Mn5O8 (C2/m) was studied in Boltzmann equation in r2SCAN+rVV10 (remark: without scattering by spins), where its r2SCAN Boltzmann-transport lattice thermal conductivity anisotropy (highest/lowest direction) at 300 K equals 1.69, its lowest principal lattice thermal conductivity at 300 K from the phonon Boltzmann equation with r2SCAN force constants equals 9.14 W/mK, its mean κ_lat at T = 300 K obtained by solving the phonon Boltzmann equation with r2SCAN force constants equals 13.08 W/mK and its mean phonon thermal conductivity κ_ph at 300 K and 20 nm grain size calculated using r2SCAN with van der Waals corrections equals 4.72 W/mK.
Y2SiP (Cmcm) was studied in Boltzmann equation in r2SCAN (remark: without scattering by electrons; metallic, and in good metals electrons carry most of the heat; the lattice part leaves out scattering by electrons, so may be too high), where its r2SCAN Boltzmann-transport lattice thermal conductivity anisotropy (highest/lowest direction) at 300 K equals 2.56, its lowest directional κ_L at 300 K (r2SCAN) equals 6.28 W/mK and its mean κ_lat at T = 300 K obtained by solving the phonon Boltzmann equation with r2SCAN force constants equals 12.45 W/mK.
Mg₆Se₅S (C2/m) was studied in Boltzmann equation in r2SCAN, where its r2SCAN Boltzmann-transport lattice thermal conductivity anisotropy (highest/lowest direction) at 300 K equals 1.22, its lowest principal lattice thermal conductivity at 300 K from the phonon Boltzmann equation with r2SCAN force constants equals 4.69 W/mK, its average phonon linewidth-to-frequency ratio at 300 K from the Boltzmann transport equation with r2SCAN equals 3.18 % and its mean κ_lat at T = 300 K obtained by solving the phonon Boltzmann equation with r2SCAN force constants equals 5.13 W/mK.
Ba₃Ta₂O₇ (I4/mmm) was studied in Boltzmann equation in r2SCAN (remark: without scattering by electrons; metallic, and in good metals electrons carry most of the heat; the lattice part leaves out scattering by electrons, so may be too high), where its r2SCAN Boltzmann-transport lattice thermal conductivity anisotropy (highest/lowest direction) at 300 K equals 2.45, its lowest principal lattice thermal conductivity at 300 K from the phonon Boltzmann equation with r2SCAN force constants equals 3.79 W/mK and its average lattice thermal conductivity at 300 K (r2SCAN) equals 7.46 W/mK.
Within Boltzmann equation in r2SCAN, Cu2AlBS4 (I-4) is found to have a r2SCAN Boltzmann-transport lattice thermal conductivity anisotropy (highest/lowest direction) at 300 K of 1.21, a lowest principal lattice thermal conductivity at 300 K from the phonon Boltzmann equation with r2SCAN force constants of 6.60 W/mK, a r2SCAN average phonon linewidth-to-frequency ratio at 300 K of 2.0 % and a mean κ_lat at T = 300 K obtained by solving the phonon Boltzmann equation with r2SCAN force constants of 7.07 W/mK.
Within Boltzmann equation in r2SCAN, Ba₃Ir₂O₉ (R-3c) (remark: without scattering by spins) is found to have a r2SCAN Boltzmann-transport lattice thermal conductivity anisotropy (highest/lowest direction) at 300 K of 1.04, a lowest principal lattice thermal conductivity at 300 K from the phonon Boltzmann equation with r2SCAN force constants of 1.96 W/mK and an average lattice thermal conductivity at 300 K (r2SCAN) of 2.01 W/mK.
Ba₂GeSe (Cmcm) was studied in Boltzmann equation in r2SCAN+rVV10 (remark: without scattering by electrons; metallic, and in good metals electrons carry most of the heat; the lattice part leaves out scattering by electrons, so may be too high), where its r2SCAN Boltzmann-transport lattice thermal conductivity anisotropy (highest/lowest direction) at 300 K equals 3.19, its lowest principal lattice thermal conductivity at 300 K from the phonon Boltzmann equation with r2SCAN force constants equals 1.44 W/mK and its average lattice thermal conductivity at 300 K (r2SCAN+rVV10) equals 3.5 W/mK.
AgHg2InTe4 (I-42m) was studied in Boltzmann equation in r2SCAN (remark: without scattering by electrons), where its r2SCAN Boltzmann-transport lattice thermal conductivity anisotropy (highest/lowest direction) at 300 K equals 1.08, its lowest principal lattice thermal conductivity at 300 K from the phonon Boltzmann equation with r2SCAN force constants equals 0.78 W/mK and its mean κ_lat at T = 300 K obtained by solving the phonon Boltzmann equation with r2SCAN force constants equals 0.82 W/mK.
Y₃PdO (Cmcm) was studied in Boltzmann equation in r2SCAN (remark: without scattering by electrons; metallic, and in good metals electrons carry most of the heat; the lattice part leaves out scattering by electrons, so may be too high), where its r2SCAN Boltzmann-transport lattice thermal conductivity anisotropy (highest/lowest direction) at 300 K equals 1.54, its lowest principal lattice thermal conductivity at 300 K from the phonon Boltzmann equation with r2SCAN force constants equals 1.69 W/mK and its average lattice thermal conductivity at 300 K (r2SCAN) equals 2.1 W/mK.
Within Boltzmann equation in r2SCAN, In₂Zr₃Te₆ (C2/m) (remark: without scattering by electrons; metallic, and in good metals electrons carry most of the heat; the lattice part leaves out scattering by electrons, so may be too high) is found to have a r2SCAN Boltzmann-transport lattice thermal conductivity anisotropy (highest/lowest direction) at 300 K of 2.11, a lowest principal lattice thermal conductivity at 300 K from the phonon Boltzmann equation with r2SCAN force constants of 0.39 W/mK and a mean κ_lat at T = 300 K obtained by solving the phonon Boltzmann equation with r2SCAN force constants of 0.65 W/mK.
Within Boltzmann equation in r2SCAN, La₂InTe (Cmcm) (remark: without scattering by electrons; metallic, and in good metals electrons carry most of the heat; the lattice part leaves out scattering by electrons, so may be too high) is found to have a r2SCAN Boltzmann-transport lattice thermal conductivity anisotropy (highest/lowest direction) at 300 K of 2.94, a lowest principal lattice thermal conductivity at 300 K from the phonon Boltzmann equation with r2SCAN force constants of 2.85 W/mK and an average lattice thermal conductivity at 300 K (r2SCAN) of 6.51 W/mK.
EuAl₂S₄ (Cccm) was studied in Boltzmann equation in r2SCAN (remark: without scattering by spins), where its r2SCAN Boltzmann-transport lattice thermal conductivity anisotropy (highest/lowest direction) at 300 K equals 3.84, its lowest principal lattice thermal conductivity at 300 K from the phonon Boltzmann equation with r2SCAN force constants equals 2.07 W/mK and its average lattice thermal conductivity at 300 K (r2SCAN) equals 4.05 W/mK.
Within Boltzmann equation in r2SCAN, Re₄As₆Se₃ (R3m) (remark: without scattering by electrons) is found to have a r2SCAN Boltzmann-transport lattice thermal conductivity anisotropy (highest/lowest direction) at 300 K of 1.03, a lowest principal lattice thermal conductivity at 300 K from the phonon Boltzmann equation with r2SCAN force constants of 12.60 W/mK and an average lattice thermal conductivity at 300 K (r2SCAN) of 12.73 W/mK.
Within Boltzmann equation in r2SCAN, BeZnPb2As4 (I-4) (remark: without scattering by electrons) is found to have a r2SCAN Boltzmann-transport lattice thermal conductivity anisotropy (highest/lowest direction) at 300 K of 1.18, a lowest principal lattice thermal conductivity at 300 K from the phonon Boltzmann equation with r2SCAN force constants of 8.71 W/mK and a mean κ_lat at T = 300 K obtained by solving the phonon Boltzmann equation with r2SCAN force constants of 9.75 W/mK.
La₂SnO (P4/nmm) was studied in Boltzmann equation in r2SCAN (remark: without scattering by electrons; metallic, and in good metals electrons carry most of the heat; the lattice part leaves out scattering by electrons, so may be too high), where its r2SCAN Boltzmann-transport lattice thermal conductivity anisotropy (highest/lowest direction) at 300 K equals 2.46, its lowest directional κ_L at 300 K (r2SCAN) equals 3.27 W/mK and its mean κ_lat at T = 300 K obtained by solving the phonon Boltzmann equation with r2SCAN force constants equals 6.47 W/mK.
Cd2SnSiAs4 (I-4) was studied in Boltzmann equation in r2SCAN, where its r2SCAN Boltzmann-transport lattice thermal conductivity anisotropy (highest/lowest direction) at 300 K equals 1.11, its lowest principal lattice thermal conductivity at 300 K from the phonon Boltzmann equation with r2SCAN force constants equals 5.67 W/mK, its r2SCAN average phonon linewidth-to-frequency ratio at 300 K equals 1.2 % and its mean κ_lat at T = 300 K obtained by solving the phonon Boltzmann equation with r2SCAN force constants equals 6.09 W/mK.
Within Boltzmann equation in r2SCAN+rVV10, ordered InSb₀.₂₅As₀.₇₅ (P-43m) (remark: without scattering by electrons) is found to have a r2SCAN Boltzmann-transport lattice thermal conductivity anisotropy (highest/lowest direction) at 300 K of 1.00, a lowest principal lattice thermal conductivity at 300 K from the phonon Boltzmann equation with r2SCAN force constants of 14.33 W/mK and an average lattice thermal conductivity at 300 K (r2SCAN+rVV10) of 14.33 W/mK.
GdTb(PO₄)₂ (I-4m2) was studied in Boltzmann equation in r2SCAN (remark: without scattering by spins), where its r2SCAN Boltzmann-transport lattice thermal conductivity anisotropy (highest/lowest direction) at 300 K equals 1.31, its lowest principal lattice thermal conductivity at 300 K from the phonon Boltzmann equation with r2SCAN force constants equals 13.17 W/mK, its mean κ_lat at T = 300 K obtained by solving the phonon Boltzmann equation with r2SCAN force constants equals 14.54 W/mK and its mean phonon thermal conductivity κ_ph at 300 K and 20 nm grain size calculated with the r2SCAN functional equals 4.41 W/mK.
Within Boltzmann equation in r2SCAN+rVV10, SrIn2As2 (P63/mmc) (remark: without scattering by electrons) is found to have a r2SCAN Boltzmann-transport lattice thermal conductivity anisotropy (highest/lowest direction) at 300 K of 1.36, a lowest principal lattice thermal conductivity at 300 K from the phonon Boltzmann equation with r2SCAN force constants of 4.38 W/mK and an average lattice thermal conductivity at 300 K (r2SCAN+rVV10) of 5.4 W/mK.
Within Boltzmann equation in r2SCAN, AlAs is found to have a r2SCAN Boltzmann-transport lattice thermal conductivity anisotropy (highest/lowest direction) at 300 K of 1.00, a lowest principal lattice thermal conductivity at 300 K from the phonon Boltzmann equation with r2SCAN force constants of 101.92 W/mK, a r2SCAN average phonon linewidth-to-frequency ratio at 300 K of 0.3 % and a mean κ_lat at T = 300 K obtained by solving the phonon Boltzmann equation with r2SCAN force constants of 101.92 W/mK. When it is measured, the thermal conductivity is 91 W/(m K) (zincblende, 298 K).
Within Boltzmann equation in r2SCAN, pyrochlore Y₂Mn₂O₇ (remark: without scattering by spins) is found to have a r2SCAN Boltzmann-transport lattice thermal conductivity anisotropy (highest/lowest direction) at 300 K of 1.00, a lowest principal lattice thermal conductivity at 300 K from the phonon Boltzmann equation with r2SCAN force constants of 5.42 W/mK, a mean κ_lat at T = 300 K obtained by solving the phonon Boltzmann equation with r2SCAN force constants of 5.42 W/mK and a mean phonon thermal conductivity κ_ph at 300 K and 20 nm grain size calculated with the r2SCAN functional of 2.43 W/mK.
HfMoN₂ (Pnma) was studied in Boltzmann equation in r2SCAN (remark: without scattering by electrons; metallic, and in good metals electrons carry most of the heat; the lattice part leaves out scattering by electrons, so may be too high), where its r2SCAN Boltzmann-transport lattice thermal conductivity anisotropy (highest/lowest direction) at 300 K equals 2.31, its lowest principal lattice thermal conductivity at 300 K from the phonon Boltzmann equation with r2SCAN force constants equals 9.58 W/mK and its mean κ_lat at T = 300 K obtained by solving the phonon Boltzmann equation with r2SCAN force constants equals 13.83 W/mK.
CdZnSe2 (P-4m2) was studied in Boltzmann equation in r2SCAN+rVV10, where its r2SCAN Boltzmann-transport lattice thermal conductivity anisotropy (highest/lowest direction) at 300 K equals 1.14, its lowest principal lattice thermal conductivity at 300 K from the phonon Boltzmann equation with r2SCAN force constants equals 6.05 W/mK, its r2SCAN+vdW average phonon linewidth-to-frequency ratio at 300 K equals 1.9 % and its mean κ_lat at T = 300 K obtained by solving the phonon Boltzmann equation with r2SCAN force constants equals 6.63 W/mK.
Cu₂ZnSiSe₃S (Cm) was studied in Boltzmann equation in r2SCAN, where its r2SCAN Boltzmann-transport lattice thermal conductivity anisotropy (highest/lowest direction) at 300 K equals 1.04, its lowest principal lattice thermal conductivity at 300 K from the phonon Boltzmann equation with r2SCAN force constants equals 5.22 W/mK, its r2SCAN average phonon linewidth-to-frequency ratio at 300 K equals 2.4 % and its mean κ_lat at T = 300 K obtained by solving the phonon Boltzmann equation with r2SCAN force constants equals 5.29 W/mK.
NiPtF₆ (R-3) was studied in Boltzmann equation in r2SCAN (remark: without scattering by spins), where its r2SCAN Boltzmann-transport lattice thermal conductivity anisotropy (highest/lowest direction) at 300 K equals 1.46, its lowest principal lattice thermal conductivity at 300 K from the phonon Boltzmann equation with r2SCAN force constants equals 10.59 W/mK and its average lattice thermal conductivity at 300 K (r2SCAN) equals 12.22 W/mK.
Within Boltzmann equation in r2SCAN, Y₂GaS (Cmcm) (remark: without scattering by electrons; metallic, and in good metals electrons carry most of the heat; the lattice part leaves out scattering by electrons, so may be too high) is found to have a r2SCAN Boltzmann-transport lattice thermal conductivity anisotropy (highest/lowest direction) at 300 K of 2.45, a lowest principal lattice thermal conductivity at 300 K from the phonon Boltzmann equation with r2SCAN force constants of 6.12 W/mK and an average lattice thermal conductivity at 300 K (r2SCAN) of 11.08 W/mK.
ordered Hg₀.₁₂₅Cd₀.₈₇₅Te (F-43m) was studied in Boltzmann equation in r2SCAN+rVV10, where its r2SCAN Boltzmann-transport lattice thermal conductivity anisotropy (highest/lowest direction) at 300 K equals 1.00, its lowest principal lattice thermal conductivity at 300 K from the phonon Boltzmann equation with r2SCAN force constants equals 1.79 W/mK, its average phonon linewidth-to-frequency ratio at 300 K from the Boltzmann transport equation with r2SCAN equals 3.42 % and its mean κ_lat at T = 300 K obtained by solving the phonon Boltzmann equation with r2SCAN force constants equals 1.79 W/mK.
MnSbSe₂Cl (C2/m) was studied in Boltzmann equation in r2SCAN (remark: without scattering by spins), where its r2SCAN Boltzmann-transport lattice thermal conductivity anisotropy (highest/lowest direction) at 300 K equals 3.42, its lowest principal lattice thermal conductivity at 300 K from the phonon Boltzmann equation with r2SCAN force constants equals 0.64 W/mK and its average lattice thermal conductivity at 300 K (r2SCAN) equals 1.27 W/mK.
Within Boltzmann equation in r2SCAN+rVV10, CdSiP₂ chalcopyrite is found to have a r2SCAN Boltzmann-transport lattice thermal conductivity anisotropy (highest/lowest direction) at 300 K of 1.10, a lowest principal lattice thermal conductivity at 300 K from the phonon Boltzmann equation with r2SCAN force constants of 12.07 W/mK, a r2SCAN+vdW average phonon linewidth-to-frequency ratio at 300 K of 0.8 % and a mean κ_lat at T = 300 K obtained by solving the phonon Boltzmann equation with r2SCAN force constants of 12.84 W/mK. Experiment gives CdSiP2 (I-42d) a thermal conductivity of 13.6 W/(m K) (295 K).
ordered CuTe₀.₂₅S₀.₇₅ (Pmn2₁) was studied in Boltzmann equation in r2SCAN (remark: without scattering by electrons; metallic, and in good metals electrons carry most of the heat; the lattice part leaves out scattering by electrons, so may be too high), where its r2SCAN Boltzmann-transport lattice thermal conductivity anisotropy (highest/lowest direction) at 300 K equals 2.06, its lowest principal lattice thermal conductivity at 300 K from the phonon Boltzmann equation with r2SCAN force constants equals 2.88 W/mK and its mean κ_lat at T = 300 K obtained by solving the phonon Boltzmann equation with r2SCAN force constants equals 4.03 W/mK.
Within Boltzmann equation in r2SCAN, Cu₂GaS₃ (Cc) (remark: without scattering by electrons; metallic, and in good metals electrons carry most of the heat; the lattice part leaves out scattering by electrons, so may be too high) is found to have a r2SCAN Boltzmann-transport lattice thermal conductivity anisotropy (highest/lowest direction) at 300 K of 1.16, a lowest principal lattice thermal conductivity at 300 K from the phonon Boltzmann equation with r2SCAN force constants of 15.89 W/mK and a mean κ_lat at T = 300 K obtained by solving the phonon Boltzmann equation with r2SCAN force constants of 16.88 W/mK.
Within Boltzmann equation in r2SCAN+rVV10, NbSe₄ (P-1) (remark: without scattering by electrons) is found to have a r2SCAN Boltzmann-transport lattice thermal conductivity anisotropy (highest/lowest direction) at 300 K of 12.70, a lowest principal lattice thermal conductivity at 300 K from the phonon Boltzmann equation with r2SCAN force constants of 0.97 W/mK and a mean κ_lat at T = 300 K obtained by solving the phonon Boltzmann equation with r2SCAN force constants of 5.01 W/mK.